Q: What does DFT-r2SCAN give for La4CoAg2 (C2/m) (at 6 GPa)?
A: The volume per atom is 24 A^3/atom.

Q: What does DFT-PBEsol give for Mn8Co10NiPd (I4/mmm, #139) (-1.2% biaxial strain in the (001) plane)?
A: The volume per atom is 11 A^3/atom.

Q: What does PET-OMAD-S (machine-learned potential) give for CuBiS2 (I-42d, #122)?
A: The volume per atom is 23 A^3/atom.
Measurements on CuBiS2 (Pnma) find a volume of 21.81 Å³/atom (diffraction).

Task: estimate the HISS result for Hf3Ga2 (P4/mbm, #127) (+3% biaxial strain in the (001) plane).
Answer: volume per atom 19 A^3/atom

Task: estimate the PET-OMat-S+D3(BJ) (machine-learned potential) result for BiBr3 (P21/c).
Answer: volume per atom 35 A^3/atom
In the lab, BiBr3 (C2/m) shows a volume of 36.37 Å³/atom (diffraction).

Task: estimate the PET-OMAD-S+D3(BJ) (machine-learned potential) result for C9H3BCl4F2N2 (P-1, #2) (at 1.5 GPa).
Answer: volume per atom 12 A^3/atom
When C9H3BCl4F2N2 (P-1) at ambient pressure is measured, the volume is 13.74 Å³/atom (90 K, diffraction).

Task: estimate the PET-OMat-S (machine-learned potential) result for Ge2N2O (Cmc21, #36).
Answer: volume per atom 14 A^3/atom
As measured, it has a volume of 13.68 Å³/atom (diffraction).

Q: What does DFT (LDA) give for RbNiO6I (P312, #149) (at 3 GPa)?
A: The volume per atom is 14 A^3/atom.

Task: estimate the DFT-r2SCAN result for Ga3Al5As8 (Cm) (Cm order with 58% unlike pairs).
Answer: volume per atom 23 A^3/atom

Task: estimate the MACE-MPA-0+D3(BJ) (machine-learned potential) result for Ga2Al3B3As8 (P-6m2, #187).
Answer: volume per atom 20 A^3/atom

Q: What does DFT-PBEsol give for Hf5Te6Se2 (C2/m)?
A: The volume per atom is 27 A^3/atom.

Task: estimate the DFT-r2SCAN result for Fe3Co4Si (I41/amd, #141).
Answer: volume per atom 11 A^3/atom

Q: What does SevenNet-0 (machine-learned potential) give for Sr2TeSeV4O16 (C2/m, #12) (at 6 GPa)?
A: The volume per atom is 14 A^3/atom.

Q: What does DFT-PBEsol give for marcasite-type rhodium pernitride (+0.8% uniaxial strain along [010])?
A: The volume per atom is 9 A^3/atom.

Task: estimate the DFT-PBEsol result for Hg4MgSe2Te3 (R3m, #160).
Answer: volume per atom 32 A^3/atom

Q: What does AM05 give for NiCu3 (Pmm2)?
A: The volume per atom is 11 A^3/atom.